Simulation summary

With HSE06, we obtain for Hf3InB (hafnium indium boride) [Pm-3m, cubic] an E_form of -0.5 eV/atom.
With HISS, we obtain for AgCuHgGeSe4 [I-4] (-1% biaxial strain in the (100) plane) a computed VBM–CBM gap of 0.9 eV.
With HSE06, we obtain for Ta3NbV2C6 (tantalum niobium vanadium carbide) [P3m1, trigonal] a V/N of 10 A^3/atom.
Calculations on LiAl2BiO6 (lithium aluminum bismuth oxide) [R3, rhombohedral] with r2SCAN yield a static dielectric constant of 12.
Calculations on Ga4As2BiP [I-4] (-0.8% biaxial strain in the (110) plane) with PBEsol yield a min. optical phonon freq. at Γ (imag. as negative) of 57.11 cm-1.
Calculations on Cd3ZnSe4 [R3m] with PET-MAD-S 1.6+D3(BJ) (machine-learned potential) yield a directionally averaged lattice thermal conductivity κ_L at 300 K of 4.351 W/m·K, a lattice thermal conductivity perpendicular to the c axis at 300 K of 4.625 W/m·K, a lattice contribution to the c-axis thermal conductivity at 300 K of 3.802 W/m·K and a Tr(κ_L)/3 at 300 K with zero isotopic mass variance of 4.444 W/m·K.
Calculations on KIn2F7 (potassium indium fluoride) [Cmmm, orthorhombic] with PET-MAD-S 1.6 (machine-learned potential) yield a Hill shear modulus of 30.80 GPa, a Young's modulus (Voigt–Reuss–Hill average) of 81.62 GPa, a VRH Poisson's ratio of 0.325, a polycrystalline longitudinal elastic wave velocity v_l of 5.161 km s⁻¹, a speed of sound (shear waves, polycrystal) of 2.628 km s⁻¹ and a Debye temperature derived from elastic moduli of 355.9 K.
Calculations on InGa4N2As3 [R3m, rhombohedral] (under 1.5 GPa) with r2SCAN (remark: without LO-TO splitting) yield a highest phonon wavenumber at q = 0 (without LO–TO splitting) of 624 cm-1.
With vdW-DF2, we obtain for the Nb-Sn compound NbSn2 [I4/mcm, tetragonal] a min. optical phonon freq. at Γ (imag. as negative) of 73.24 cm-1.
With optPBE-vdW, we obtain for ZrNbMo [P3m1] a density of states N(E) averaged over approximately E_F ± 0.2 eV of 1.146 states/eV per atom, an average band velocity magnitude at E_F of 3.847 10⁵ m/s, an orientationally averaged unscreened plasma frequency of 5.875 eV, an ab-plane unscreened plasma frequency of 5.549 eV, a c-axis Drude plasma frequency of 6.478 eV and a mean ρ_0 × λ over crystal directions of 7.248 10⁻¹⁶ Ω m².
Calculations on In2B3P2Sb3 [Imm2, orthorhombic] with SCAN+rVV10 yield a V/N of 22 A^3/atom.
With PBEsol+D3, we obtain for Rb4AuI3 [Cmmm] (at 6 GPa) (remark: doubtful: it relaxed to a cell whose proportions differ from the given one's by over 8%) a V/N of 34 A^3/atom.
Calculations on Ge4S2SeTe [P4mm, tetragonal] with SevenNet-0 (machine-learned potential) yield a min. optical phonon freq. at Γ (imag. as negative) of -159.5 cm-1.
Calculations on cadmium cyanamide [R-3m, rhombohedral] with AM05 yield a V/N of 13 A^3/atom. In experiments on CdCN2 (R-3m), the volume is 13.10 Å³/atom (diffraction).
With HSE06, we obtain for Ti2Zr3S4Se6 [P3m1] (remark: doubtful) a computed VBM–CBM gap of 0.3 eV.
Calculations on MoRu3 [P63/mmc] with MS0 yield a computed VBM–CBM gap of 0.0 eV.